First-principles data

Q: What does GGA-PBEsol give for a sheet of Pb2SSe (remark: doubtful)?
A: The ionization potential is 4.40 eV.

Task: estimate the GGA-PBE result for NiCuAl intermetallic (F-43m, #216).
Answer: volume 14.5 Å³ per atom

Q: What does RPBE give for cubic Ag2O?
A: The volume is 19.8 Å³ per atom.
Experiment gives it a volume of 17.98 Å³/atom (diffraction).

Q: What does r²SCAN give for titanium ruthenium telluride (TiRuTe) (F-43m, #216)?
A: The elastic constant C44 is 58.16 GPa, the Poisson's ratio (Hill average) is 0.333, the longitudinal speed of sound in a polycrystal is 5.413 km/s, the transverse speed of sound in a polycrystal is 2.710 km/s and the elastic Debye temperature is 339.8 K.